compound  symmetry  case  functional  calculated energy gap [eV]  experiment
ScGe$_{2}$NbO$_{6}$  #38  (001) biaxial strain, ε = -3%  DFT (PBEsol)  2.82  -
rutile (titanium dioxide)  -  (110) biaxial strain, ε = +2.4%  DFT (r2SCAN)  2.22  unstrained TiO2 (rutile, P42/mnm): band gap = 3.05 eV
RbAu3Se2  P-3m1  +2.4% biaxial strain in the (0001) plane  HSE06@PBE  1.95  -
zirconium tetrabromide (ZrBr$_{4}$)  #13  constrained to the ZrCl$_{4}$ lattice  r2SCAN+D3(BJ)  2.65  -
tungsten disulfide (WS$_{2}$)  #194  +2.4% equibiaxial strain in (0001), other strain components zero  GW (G0W0@LDA)  1.26  unstrained WS2 (P63/mmc): band gap = 1.35 eV (indirect, bulk)
GeCO$_{4}$  #9  constrained to the SiCO$_{4}$ lattice  LAK  5.22  -
PbTiSr$_{2}$O$_{6}$  #38  pressurized to 3 GPa  HSEsol  2.13  -
Sn$_{2}$CuAgNi$_{4}$  #166  (0001) biaxial strain, ε = -1.6%  DFT (PBE)  0.00  -
HfZr$_{2}$O$_{6}$  #139  constrained to the Zr$_{2}$TiO$_{6}$ lattice  DFT (r2SCAN)  4.05  -
pyrite-type palladium disulfide  -  -  RPBE  0.00  PdS2 (Pbca): band gap = 0.7 eV
ordered NiGe$_{0.5}$Si$_{0.5}$  #4  +2.4% equibiaxial strain in (001), other strain components zero  DFT (PBEsol)  0.00  -
ordered LiAl$_{0.25}$Ga$_{0.75}$O$_{2}$  #1  -  HSE06@PBE  5.45  -
ordered KCl$_{0.75}$Br$_{0.25}$  #47  -  DFT (LDA)  4.44  -
NiNa$_{2}$O$_{2}$  #71  -  DFT (PBE)  0.70  -
NiAgCaP$_{2}$  #119  constrained to the BaAgNiP$_{2}$ lattice  DFT (PBEsol)  0.00  -
Heusler SnCuRh$_{2}$  #225  (001) biaxial strain, ε = +3.6%  WC  0.00  -